VTaSe4 (Cmmm, orthorhombic), +1.5% uniaxial deformation along [001]; DFT-PBE; lattice constant a: 8.620 Å; lattice constant b: 8.828 Å; lattice constant c: 3.625 Å; density: 6.595 g/cm³; mean distance to the nearest neighbour: 2.521 Å; shortest distance from V to its first shell of neighbours: 2.482 Å
Pb2SeTe (R-3m), -0.5% biaxial strain in the (0001) plane; DFT-PBE; lattice constant a: 4.488 Å; lattice constant c: 22.21 Å; density: 7.986 g/cm³; mean distance to the nearest neighbour: 3.152 Å; shortest distance from Se to its first shell of neighbours: 3.118 Å; longest distance from Se to its first shell of neighbours: 3.118 Å
ferrous selenide (FeSe) (P4/nmm, tetragonal), ε_biax = -0.5% in the (001) plane; rev-vdW-DF2 (remark: doubtful); lattice constant a: 3.624 Å; lattice constant c: 5.498 Å; density: 6.199 g/cm³; mean distance to the nearest neighbour: 2.299 Å; shortest distance from Se to its first shell of neighbours: 2.299 Å; longest distance from Se to its first shell of neighbours: 2.299 Å [experiment: unstrained FeSe (P4/nmm): density 6.7 g/cm³ (300 K); unstrained FeSe (PH4I type (B10), P4/nmm): a = 3.77, c = 5.52 Å (43.8 at% Se)]
In4B4As3Sb5 (Pmm2, orthorhombic); DFT-r2SCAN; lattice constant a: 3.967 Å; lattice constant b: 3.984 Å; lattice constant c: 24.12 Å; density: 5.820 g/cm³; mean distance to the nearest neighbour: 2.394 Å; shortest distance from Sb to its first shell of neighbours: 2.345 Å
ordered RuGe0.25Si0.75 (R3, rhombohedral); DFT-PBEsol; lattice constant a: 6.656 Å; lattice constant c: 8.253 Å; density: 8.828 g/cm³; mean distance to the nearest neighbour: 2.395 Å; shortest distance from Si to its first shell of neighbours: 2.386 Å; longest distance from Si to its first shell of neighbours: 2.967 Å
CsCl-type thallous bromide (Pm-3m, cubic); DFT-PBE; lattice constant a: 4.045 Å; density: 7.132 g/cm³; mean distance to the nearest neighbour: 3.503 Å [experiment: a = 3.97 Å (CsCl type, 298 K), density 7.5 g/cm³ (cubic)]
ScFe4Ni5Al2 (P4/mmm); DFT-PBE; lattice constant a: 3.586 Å; lattice constant c: 11.40 Å
K2AgSbBr6 (Fm-3m); DFT-r2SCAN; lattice constant a: 11.13 Å; density: 3.795 g/cm³; mean distance to the nearest neighbour: 3.011 Å; shortest distance from Ag to its first shell of neighbours: 2.779 Å; longest distance from Ag to its first shell of neighbours: 2.779 Å
Pb3Zr2TiO9 (Pm); DFT-r2SCAN; lattice constant a: 4.242 Å; lattice constant b: 4.074 Å; lattice constant c: 12.22 Å; density: 7.829 g/cm³; mean distance to the nearest neighbour: 2.053 Å; β of the conventional cell: 91.06 °
FeB-type titanium monosilicide, -1.5% uniaxial deformation along [001]; DFT-PBE; lattice constant a: 6.562 Å; lattice constant b: 3.655 Å; lattice constant c: 4.932 Å; density: 4.264 g/cm³; mean distance to the nearest neighbour: 2.472 Å; shortest distance from Si to its first shell of neighbours: 2.401 Å [experiment: TiSi (Pnma): a = 6.55, b = 3.64, c = 4.99 Å (published cell of synthetic TiSi, on the paper's own axes); unstrained TiSi (Pnma): density 4.32 g/cm³ (X-ray)]
WTiSe2Te2 (P-6m2, hexagonal); rev-vdW-DF2; lattice constant a: 3.521 Å; lattice constant c: 13.21 Å; density: 7.554 g/cm³; mean distance to the nearest neighbour: 2.662 Å; shortest distance from Ti to its first shell of neighbours: 2.585 Å; longest distance from Ti to its first shell of neighbours: 2.585 Å
AuAlTeSe (P4/nmm, tetragonal), ε_biax = -0.5% in the (001) plane; rev-vdW-DF2; lattice constant a: 3.805 Å; lattice constant c: 12.89 Å; density: 7.660 g/cm³; mean distance to the nearest neighbour: 2.621 Å; shortest distance from Au to its first shell of neighbours: 2.692 Å; longest distance from Au to its first shell of neighbours: 2.692 Å